Simulation summary

Sr3CdCl8 [R-3m, No. 166]
functional: vdW-DF3-opt2
density: 3.17 g/cm³

Ca2Mn2NiSi3 [P4/nmm, No. 129]
functional: r2SCAN meta-GGA
volume: 17.9 Å³/atom

hexagonal close-packed Os
functional: DFT (PBE)
bulk modulus: 400 GPa
observed: bulk modulus = 418 GPa (hcp)

Mn2VF6 [Pbcn, No. 60]
functional: r2SCAN meta-GGA
largest atomic moment: 4.20 μB
magnetisation: 0.00 T
lead of parallel spins over the best other order: -24 meV per magnetic atom

Bi2MgTiO6 [R3, No. 146]
functional: an optimally tuned hybrid (PBE-based)
tuned share of exact exchange at short range: 20.6 %
spread of the Wannier function that it's tuned on: 1.80 Å²

ArCrI3 [P6_3/mmc, No. 194]
functional: DFT (PBE)
density: 3.18 g/cm³
energy above competing phases: 4 meV/atom
cohesive energy: 1.96 eV/atom

ThCo2Be2 [I4/mmm, No. 139]
functional: r2SCAN meta-GGA
density: 8.90 g/cm³
energy above competing phases: 54 meV/atom
cohesive energy: 4.74 eV/atom
states at Fermi level: 0.34 per eV per atom

CmTaO4 [P2/c]
functional: HSE06 hybrid DFT
calculated least direct gap: 5.40 eV

K2Cu2TiS4 [P42/mcm]
functional: DFT (PBE)
density: 3.13 g/cm³
cohesive energy: 4.00 eV/atom

K2As [R-3m, No. 166]
functional: r²SCAN with spin-orbit coupling
spin splitting at the valence edge in r2SCAN: 0.000 meV
Rashba coefficient of the valence edge in r2SCAN: 0.00 eV Å
spin splitting at the conduction edge in r2SCAN: 0.000 meV
Rashba coefficient of the conduction edge in r2SCAN: 0.00 eV Å
valley splitting of the valence edge in r2SCAN: 0.000 meV

La4O4SeS [P2/c]
functional: DFT (PBE)
energy of formation: -3.12 eV/atom

LiYZrO4 [Pca2_1, No. 29]
functional: r2SCAN meta-GGA
energy of formation: -3.42 eV/atom

double perovskite La2MnTiO6
functional: DFT (PBE)
net moment: 0.00 μB/atom

AcFeO3 [Imma, No. 74]
functional: r²SCAN+U
energy of formation: -2.85 eV/atom

NiU3O10 [P-1, No. 2]
functional: a test of r²SCAN+U's magnetic order (no splitting calculated)
mean altermagnetic splitting in HSE06: 0.000 eV

Mn2MoN3 [P6_3/mmc, No. 194]
functional: r2SCAN meta-GGA
energy of formation: -0.61 eV/atom

TlSr2I5 [I4cm, No. 108]
functional: DFT (PBE)
calculated band gap: 3.00 eV

full-Heusler Na2TlSb
functional: HSE06 hybrid DFT
calculated least direct gap: 0.83 eV

PbCdO3 [Pnma, No. 62]
functional: r2SCAN meta-GGA
density: 9.13 g/cm³
energy above competing phases: 26 meV/atom
cohesive energy: 3.58 eV/atom

ThCoIrSi2 [P4/nmm], no spin
functional: r2SCAN meta-GGA
shear modulus: 69 GPa
Young's modulus: 182 GPa

KSb(BF4)F3 [Pmn2_1, No. 31]
functional: DFT (PBE)
calculated least direct gap: 5.61 eV

TlBr [R-3, No. 148]
functional: DFT (PBE)
volume: 45.7 Å³/atom
observed: TlBr (Pm-3m): volume = 31.52 Å³/atom (diffraction)

Ta2VWN6 [Pmm2]
functional: r2SCAN meta-GGA
energy of formation: -0.90 eV/atom

PbTa2O6 [P-31m, No. 162]
functional: r2SCAN meta-GGA
net moment: 0.00 μB/atom